DFT results

Task: estimate the mBEEF result for a (110)-oriented surface of cubic BiHgBaNa (#216) (14.1 Å slab).
Answer: electron affinity χ 3.0 eV

Q: What does GGA-PBEsol give for a (100)-oriented surface of orthorhombic Ag2SiS3 (#36) (5.7 Å slab)?
A: The electron affinity χ is 3.7 eV.

Q: What does r²SCAN give for a neutral Sn vacancy (V_Sn) in a sheet of PtSn2S6 (simulation box of 27 atoms)?
A: The electron affinity χ is 4.7 eV.

Q: What does r²SCAN give for a (010)-oriented surface of orthorhombic CdTe (cadmium telluride) (#61) (9.2 Å slab)?
A: The electron affinity χ is 3.6 eV.
Measurements on CdTe (zinc blende, F-43m) find an electron affinity of 4.28 eV (300 K).

Task: estimate the WC result for a (100)-oriented surface of monoclinic Bi2Ba4S (#12) (12.3 Å slab).
Answer: electron affinity χ 1.1 eV

Q: What does N12-SX give for a (010)-oriented surface of monoclinic TaGaSrO5 (#15) (9.2 Å slab)?
A: The electron affinity χ is 3.6 eV.

Q: What does HISS give for a two-dimensional crystal of hexagonal MoTe2 (molybdenum ditelluride) (#186) (thickness 1 layer)?
A: The electron affinity χ is 3.8 eV.
In the lab, MoTe2 (P63/mmc) shows an electron affinity of 4.14 eV (film, 5.6 nm, UPS valence edge combined with the Tauc gap).

Task: estimate the HSE result for a (11-20)-oriented surface of rhombohedral ordered Mg0.5Cd0.5S0.5Te0.5 (#160) (10.8 Å slab).
Answer: electron affinity χ 3.6 eV

Q: What does GGA-PBEsol give for a (010)-oriented surface of monoclinic CaHOAt (#12) (10.4 Å slab)?
A: The electron affinity χ is 2.4 eV.

Q: What does BEEF-vdW give for the (010) surface of BeZnS2 (Cm) (9.0 Å film)?
A: The electron affinity χ is 3.5 eV.

Task: estimate the HSE06+D3(BJ) result for a two-dimensional crystal of trigonal InYSe3 (#156) (thickness 1 layer) (remark: doubtful).
Answer: electron affinity χ 6.3 eV

Q: What does r²SCAN give for a (100)-oriented surface of orthorhombic ZnO (zinc oxide) (#62) (8.5 Å slab)?
A: The electron affinity χ is 4.4 eV.
As measured, ZnO (wurtzite, P63mc) has an electron affinity of 4.35 eV.

Task: estimate the HSE result for the (11-20) surface of Ba4SSe3 (R-3m) (6.9 Å film).
Answer: electron affinity χ 2.1 eV

Task: estimate the r2SCAN+D3(BJ) result for a (110)-oriented surface of monoclinic Ti3Ca2O8 (#12) (15.7 Å slab).
Answer: electron affinity χ 3.1 eV

Task: estimate the HSEsol result for a (001)-oriented surface of monoclinic HgNa2F4 (#12) (15.3 Å slab).
Answer: electron affinity χ 3.6 eV

Q: What does GGA-PBEsol give for the (010) surface of SnSeTe (Pnma) (8.0 Å film)?
A: The electron affinity χ is 4.5 eV.

Task: estimate the rev-vdW-DF2 result for a sheet of HfSn2PtSe8 (Cm) (1 layer).
Answer: electron affinity χ 5.1 eV

Task: estimate the r²SCAN result for a (010)-oriented surface of monoclinic Ca6SeTe5 (#12) (13.2 Å slab).
Answer: electron affinity χ 2.8 eV

Task: estimate the HSE result for a (100)-oriented surface of orthorhombic TiK2F5 (#71) (4.0 Å slab).
Answer: electron affinity χ 0.9 eV

Q: What does HSEsol give for the (11-20) surface of TlCdSbCl6 (P312) (6.8 Å film)?
A: The electron affinity χ is 3.3 eV.

Task: estimate the HSE result for a (010)-oriented surface of orthorhombic ordered Mg0.2Zn0.8O (#71) (8.5 Å slab).
Answer: electron affinity χ 3.0 eV
In the lab, Mg0.2Zn0.8O (P63mc) shows an electron affinity of 3.7 eV (film, UPS and UV-vis Tauc gap).

Q: What does HSE give for a (10-10)-oriented surface of trigonal Ge2Si (#164) (10.3 Å thick hydrogen-passivated film)?
A: The electron affinity χ is 3.3 eV.

Task: estimate the HSE06+D3 result for a sheet of Mg2SeI2 (R-3m) (2 layers).
Answer: electron affinity χ 3.2 eV

Q: What does HSE give for a (010)-oriented surface of orthorhombic ordered Mg0.5Cd0.5S (#33) (8.1 Å slab)?
A: The electron affinity χ is 3.4 eV.